Simulation summary

[r2SCAN+rVV10 shifted to the HSE06 gap] C12H17ClFNO (P21): refractive index at 46° from [001] at a wavelength of 589 nm = 1.61, b-axis refractive index at 589 nm = 1.73, n(589 nm) at 40° from the a axis = 1.77
[r2SCAN+rVV10 shifted to the HSE06 gap] NaAg2PuCl6 (R-3): refractive index perpendicular to the c axis at 589 nm = 1.77, refractive index for 589 nm light polarised parallel to the c-axis = 1.80
[r2SCAN shifted to the HSE06 gap] lead(II) metasilicate (PbSiO3) (P2/c): n(589 nm) at 43° from the a axis = 1.94, b-axis refractive index at 589 nm = 1.95, refractive index at 13° from [001] at a wavelength of 589 nm = 1.96 [experimental value: refractive index = 1.968 (at 589 nm, greatest principal value)]
[r2SCAN+rVV10 shifted to the HSE06 gap] Rb2SnTe3 (P-1): refractive index at 7° from [001] at a wavelength of 589 nm = 2.75, RI (λ = 589 nm, close to the ac-plane normal) = 2.95, n(589 nm) at 21° from the a axis = 3.68
[r2SCAN+rVV10 shifted to the HSE06 gap] Mn2NbTe3 (P21/m): n(589 nm) at 20° from the a axis = 3.34, b-axis refractive index at 589 nm = 3.75, refractive index at 35° from [001] at a wavelength of 589 nm = 4.89
[r2SCAN shifted to the HSE06 gap+SOC] MgTeCl6 (C2/m): b-axis refractive index at 589 nm = 2.21, n(589 nm) at 32° from the a axis = 2.31, refractive index at 50° from [001] at a wavelength of 589 nm = 2.32
[r2SCAN+rVV10 shifted to the HSE06 gap] Cs2CeHo2Se6 (C2/m): n(589 nm, E ⊥ ab) = 2.28, index of refraction for a-polarized light (589 nm) = 2.70, b-axis refractive index at 589 nm = 2.71
[r2SCAN shifted to the HSE06 gap] Cs2KNa2ReO6 (C2/m): refractive index for 589 nm light polarised parallel to the c-axis = 1.96, index of refraction for 589 nm light polarized perpendicular to the bc-plane = 1.98, b-axis refractive index at 589 nm = 2.01
[r2SCAN+rVV10 shifted to the HSE06 gap] Ca4BiSbS (I4mm): refractive index perpendicular to the c axis at 589 nm = 4.05, refractive index for 589 nm light polarised parallel to the c-axis = 3.51
[r2SCAN+rVV10 shifted to the HSE06 gap] Sr2AuP (R3m): refractive index perpendicular to the c axis at 589 nm = 2.95, refractive index for 589 nm light polarised parallel to the c-axis = 3.60
[r2SCAN shifted to the HSE06 gap] CuCrZrS4 (P2): b-axis refractive index at 589 nm = 3.94, refractive index at 45° from [001] at a wavelength of 589 nm = 3.97, n(589 nm) at 37° from the a axis = 4.26
[r2SCAN+rVV10 shifted to the HSE06 gap] C12H14N4O6 (P-1): index of refraction at 589 nm along a principal axis tilted 31° from b = 1.57, n(589 nm) at 50° from the a axis = 1.76, refractive index at 28° from [001] at a wavelength of 589 nm = 1.85
[r2SCAN+rVV10 shifted to the HSE06 gap] K4N2Br3 (C2/c): refractive index at 31° from [001] at a wavelength of 589 nm = 1.55, b-axis refractive index at 589 nm = 1.58, n(589 nm) at 34° from the a axis = 1.61
[r2SCAN+U shifted to the HSE06 gap] Cu2Fe3Nb(PO4)6 (P1): refractive index at 43° from [001] at a wavelength of 589 nm = 1.78, index of refraction at 589 nm along a principal axis tilted 55° from b = 1.86, n(589 nm) at 29° from the a axis = 1.91
[r2SCAN+rVV10 shifted to the HSE06 gap] C7H4AgNO2S2 (P21/c): refractive index at 33° from [001] at a wavelength of 589 nm = 1.81, b-axis refractive index at 589 nm = 2.27, n(589 nm) at 43° from the a axis = 2.33
[r2SCAN+U+rVV10 shifted to the HSE06 gap] RbBiMn2Cl8 (P-1): n(589 nm) at 24° from the a axis = 1.89, index of refraction at 589 nm along a principal axis tilted 39° from b = 1.93, refractive index at 42° from [001] at a wavelength of 589 nm = 1.96